Computed values

Calculations on CuAg₈ (I4/mmm) with MACE-MPA-0 (machine-learned potential) (remark: without LO-TO splitting) yield a highest optical phonon frequency at Γ of 141 cm^-1.
With DFT (PBEsol), we obtain for YLuAl₂O₆ (R-3) a calculated band gap E_g of 4.52 eV.
With DFT (PBEsol), we obtain for Cu4ZrS4 (I-42m) (+0.8% biaxial strain in the (110) plane) (remark: without LO-TO splitting) a highest optical phonon frequency at Γ of 431 cm^-1.
Calculations on Ga4PAs2Sb (I-4) with r2SCAN meta-GGA yield a directionally averaged hole effective mass (harmonic mean) of 0.134 m0.
Calculations on LuBr₂I (Cmcm) with DFT (PBEsol) yield a lowest zone-centre optic mode frequency (negative when imaginary) of 34.48 cm^-1, a one-third of the trace of the high-frequency dielectric tensor of 4.859 and an isotropically averaged refractive index n(λ → ∞) of 2.204.
With DFT (PBEsol), we obtain for CdSc₂S₄ (P-42m) a cell volume per atom of 25.4 Å3/atom.
With rev-vdW-DF2, we obtain for BaGe2 (R-3m) a mean density of states in a window of roughly ±0.2 eV centred on E_F of 0.225 states/eV per atom and an average Fermi velocity of 4.088 10⁵ m/s.
With SOGGA11, we obtain for ScTiCu4Al2 (P4/mmm) a mean density of states in a window of roughly ±0.2 eV centred on E_F of 0.326 states/eV per atom.
Calculations on NaInSnO₄ (I-4) with DFT (PBEsol) yield a static ε_r of 6.7.
With r²SCAN+SOC, we obtain for Pt₂Cu₂AsPS₄ (Cm) a ΔE_f of -0.52 eV per atom.
Calculations on NiPt (R-3m) (+0.75% biaxial strain in the (10-10) plane) with CHGNet 0.3.0 (machine-learned potential) yield a cell volume per atom of 13.6 Å3/atom.
With r2SCAN meta-GGA, we obtain for InB₃P₂Sb₂ (P3m1) a lowest zone-centre optic mode frequency (negative when imaginary) of 56.60 cm^-1.
In the lab, LuPO4 (I41/amd) shows a formation enthalpy of -1956 kJ/mol (powder, 298.15 K, oxide-melt solution calorimetry). Calculations on LuPO₄ (P4/nbm) with MACE-MPA-0 (machine-learned potential) yield a ΔE_f of -3.05 eV per atom.
With PET-MAD-S 1.6 (machine-learned potential), we obtain for CaZnIn₅ (P4/mmm) a ΔE_f of -0.21 eV per atom.
With r2SCAN meta-GGA, we obtain for Sr2AgO2Br (R-3m) a lowest zone-centre optic mode frequency (negative when imaginary) of 53.89 cm^-1, a one-third of the trace of the high-frequency dielectric tensor of 3.631, an isotropically averaged refractive index n(λ → ∞) of 1.905 and an optical birefringence (extraordinary minus ordinary) of -0.021.
In experiments on GdRu2 (MgZn2 type, P63/mmc), the saturation moment per atom is 2.1 μB (0 K). Calculations on GdRu₂ (Fd-3m) with LDA (VWN) (remark: not the ground state) yield a net magnetization of 0.00 μ_B/atom.
As measured, Al0.5In0.5N (alloy, wurtzite, P63mc) has an optical gap of 2.56 eV (film, sputtered on sapphire, degenerate n-type 10^20-10^21 cm-3, Burstein-Moss shifted). Calculations on InAlN₂ (R3m) (+1.6% biaxial strain in the (10-10) plane) with evGW0@r²SCAN yield a calculated band gap E_g of 1.68 eV.
Calculations on BeZn₃SeS₃ (Pmm2) with DFT (PBEsol) yield a static ε_r of 8.9.
With DFT (PBEsol), we obtain for K₂PdS₂ (Immm) a unit-cell edge length a of 3.602 Å, a b of 6.993 Å, a c-axis lattice parameter of 9.304 Å, a crystal density of 3.525 g/cm³ and a nearest-neighbor distance averaged over all atoms of 2.700 Å.
Calculations on Sr₆SSe₃Te₂ (C2/m) (on the lattice of Ba6SSe3Te2) with PBE0+SOC yield a calculated minimum vertical band gap of 3.326 eV.
Calculations on Ca₄PbTeSe₄ (I4/m) with PET-OMAD-S (machine-learned potential) yield a cell volume per atom of 27.2 Å3/atom.
Calculations on NiPdAg₂O₄ (P2/m) (+1% biaxial strain in the (001) plane) with DFT (PBEsol) yield a calculated band gap E_g of 0.00 eV.
Calculations on Sr₂RuAgN (P4/mmm) with DFT (PBEsol) (remark: without LO-TO splitting) yield a highest optical phonon frequency at Γ of 727 cm^-1.
With DFT-LDA, we obtain for AlBNP (P3m1) (+0.75% biaxial strain in the (0001) plane) a calculated minimum vertical band gap of 1.353 eV.
Calculations on K₂YO₆Br (Fm-3m) with MACE-MPA-0 (machine-learned potential) yield a ΔE_f of -1.41 eV per atom.
With PBEsol0+SOC, we obtain for PbHg₂ZnS₄ (I-42m) (on the lattice of CdHg2ZnS4) a calculated minimum vertical band gap of 2.903 eV.
With r2SCAN meta-GGA, we obtain for Cs₂HgIBr₃ (Immm) a crystal density of 4.565 g/cm³, a nearest-neighbor distance averaged over all atoms of 3.062 Å, a unit-cell edge length a of 5.766 Å, a b of 5.875 Å, a c-axis lattice parameter of 17.89 Å and an average distance from the I site to its 2 nearest neighbors of 2.937 Å.
Calculations on CsRbAu₂Te₂Se₄ (C2) (+0.5% uniaxial strain along [100]) with SCAN yield a calculated minimum vertical band gap of 1.473 eV.
With DFT (PBEsol), we obtain for TiCu₄ZnAl₂ (P4/mmm) an electrical resistivity at 300 K of 16.6 μΩ·cm.
Calculations on cubic inverse perovskite Ca₃GeO with rev-vdW-DF2 (remark: without LO-TO splitting) yield a highest optical phonon frequency at Γ of 350 cm^-1.
With r²SCAN+D3(BJ), we obtain for Mg₂In₂Se₅ (P-3m1) a lowest zone-centre optic mode frequency (negative when imaginary) of 25.47 cm^-1, an average lattice thermal conductivity at room temperature of 3.970 W/m-K, a lattice thermal conductivity κ_⊥ (normal to c) at room temperature of 5.503 W/m-K, a lattice thermal conductivity in the c direction at room temperature of 0.905 W/m-K and a directionally averaged lattice thermal conductivity at room temperature without isotope scattering of 4.027 W/m-K.
Calculations on GaClBr₂ (P1) with HSE06+D3(BJ) yield a ΔE_f of -1.14 eV per atom.